Calculations on monoclinic Na2MnO3 in C2/m with rSCAN (remark: not the ground state) yield a largest spin moment on one atom of 2.889 μB.
Calculations on monoclinic Y2TaAsO8 in Cm (ε_biax = -3% in the (100) plane, all other strains zero) with PET-OMAD-S (machine-learned potential) yield an energy relative to the unstrained cell of 32.05 meV/atom and a mean in-plane stress, positive in tension of -15.14 GPa.
Calculations on trigonal B2AlP2As in P3m1 (uniaxially strained by +2.4% along [0001]) with GGA-PBE yield a mean transverse strain of -0.360 %.
Calculations on tetragonal Mg7V in I4/mmm (-1.2% isotropic strain within the (110) plane) with PET-OMat-S (machine-learned potential) (remark: doubtful) yield a volume of 21.4 Å³/atom.
With GGA-PBEsol, we obtain for tetragonal NdZn2Si2 in I4/mmm (at p = 2 GPa) a density of states within about 0.2 eV of the Fermi level of 1.453 states/eV per atom, a spin polarisation near the Fermi level of 69.33 % and a largest spin moment on one atom of 3.101 μB.
Calculations on monoclinic CoAgTe4 in P2/m with DFT-LDA (remark: doubtful: it includes the strain energy of another functional's geometry) yield an energy of formation of -0.06 eV/atom.
With WC, we obtain for cubic tin in Pm-3m a mean Fermi velocity of 13.20 10⁵ m/s.
With r²SCAN, we obtain for orthorhombic NiGe in Pnma a density of states within about 0.2 eV of the Fermi level of 0.253 states/eV per atom.
Experiment gives BiSbO4 (C2/c) a highest zone-centre phonon of 783 cm⁻¹ (powder, Raman). Calculations on orthorhombic bismuth antimonate in Cmmm with PET-OMat-S (machine-learned potential) (remark: without LO-TO splitting) yield a top optical phonon of 657 cm-1.
With GGA-PBEsol, we obtain for orthorhombic Ca3Mn2O7 in Cmcm (ε_biax = -3.6% in the (001) plane, all other strains zero) a mean distance to the nearest neighbour of 1.925 Å, a shortest distance from Mn to its first shell of neighbours of 1.830 Å and a longest distance from Mn to its first shell of neighbours of 1.852 Å.
Calculations on tetragonal Ta2Rh in I4/mcm with GGA-PBEsol yield a calculated band gap of 0.00 eV.
With vdW-DF-cx, we obtain for Na4CuPdF8 in P-1 (-0.8% biaxial strain in the (100) plane) a largest spin moment on one atom of 0.675 μB.
Calculations on polar orthorhombic zirconium oxide (uniaxially strained by +2.4% along [100]) with DFT-LDA yield an energy relative to the unstrained cell of 5.833 meV/atom and a uniaxial stress, positive in tension of 7.247 GPa.
With PET-OMat-S (machine-learned potential), we obtain for hexagonal SrZrTe3 in P6_3/mmc a volume of 33.8 Å³/atom.
Measurements on Ga2PAs (alloy, F-43m) find a band gap of 2.0 eV (300 K). With GGA-PBE, we obtain for Ga2PAs in P-4m2 a calculated band gap of 0.81 eV.
In experiments on SrSnO3 (perovskite, Pnma), the density is 6.434 g/cm³ (from unit-cell volume). Calculations on cubic strontium stannate with GGA-PBE yield a density of 6.074 g/cm³, a mean distance to the nearest neighbour of 2.226 Å, a lattice constant a of 4.112 Å and a shortest distance from Sn to another atom of 2.056 Å.
Calculations on cubic lutetium dihydride in Fm-3m (cell parameters taken from LaH2) with DFT-LDA yield an elastic constant C44 of 27.00 GPa, a Poisson's ratio (Hill average) of -0.094, a longitudinal speed of sound in a polycrystal of 2.738 km/s, a transverse speed of sound in a polycrystal of 2.018 km/s and an elastic Debye temperature of 266.5 K.
Calculations on monoclinic ZrSiC2 in Cm with DFT-LDA yield a lattice constant a of 27.29 Å, a lattice constant b of 3.257 Å, a lattice constant c of 5.471 Å, a density of 4.909 g/cm³, a mean distance to the nearest neighbour of 1.949 Å and a β of the conventional cell of 94.46 °.
With GGA-PBEsol, we obtain for trigonal HfZr3Nb2N6 in P3m1 a lattice constant a of 3.179 Å, a lattice constant c of 15.47 Å, a density of 8.855 g/cm³, a mean distance to the nearest neighbour of 2.233 Å, a shortest distance from Hf to its first shell of neighbours of 2.231 Å and a longest distance from Hf to its first shell of neighbours of 2.232 Å.
With GGA-PBE, we obtain for monoclinic Mg2SnGeO4 in Cm (remark: doubtful: it includes the strain energy of another functional's geometry) an energy of formation of -1.63 eV/atom.
With DFT-LDA, we obtain for wurtzite cuprous iodide (uniaxially strained by +3% along [0001]) an energy relative to the unstrained cell of 4.904 meV/atom and a uniaxial stress, positive in tension of 2.070 GPa.
With PBE+D3(BJ), we obtain for orthorhombic AlB7N8 in Imm2 (at p = 4 GPa) a volume of 8.7 Å³/atom.
Measurements on unstrained PbS (rocksalt, Fm-3m) find a smallest direct gap of 0.41 eV (300 K). With GW (G₀W₀@PBE), we obtain for cubic lead sulphide in Fm-3m (cell parameters taken from PbSe) a calculated smallest direct gap of 0.969 eV.
Calculations on a 2D form of germanium with r²SCAN (remark: doubtful) yield a work function of 4.88 eV.
Calculations on rhombohedral PbSc2B2O7 in R32 (uniaxially strained by -1% along [0001]) with r²SCAN yield a volume of 16.8 Å³/atom.
With GW (G₀W₀@PBE), we obtain for monoclinic Al3PAsSb in Cm (+3% isotropic strain within the (001) plane) a calculated band gap of 1.57 eV.
Calculations on tetragonal Hf3CN2 in I4/mmm with DFT-LDA (remark: doubtful: it includes the strain energy of another functional's geometry) yield an energy of formation of -2.02 eV/atom.
With MACE-MPA-0 (machine-learned potential), we obtain for cubic germanium(IV) nitride in I-43d a volume of 11.8 Å³/atom.
Calculations on orthorhombic HgPdSi2 in Cmcm with optB88-vdW yield an energy of formation of 0.12 eV/atom.
In experiments on unstrained IrTe2 (C2), the volume is 23.77 Å³/atom (100 K, diffraction). Calculations on IrTe2 in C2/m (+1% biaxial strain in the (001) plane) with PET-MAD-S 1.6 (machine-learned potential) yield a volume of 24.6 Å³/atom.
Calculations on cubic Cu2LiScF6 in Fm-3m (at p = 6 GPa) with DFT-LDA yield a calculated band gap of 0.00 eV.
With WC, we obtain for rhombohedral Sc3YGaN5 in R3m (remark: doubtful: the gap is so narrow that the bands may be inverted) a mean electron mass of 0.28 m_e.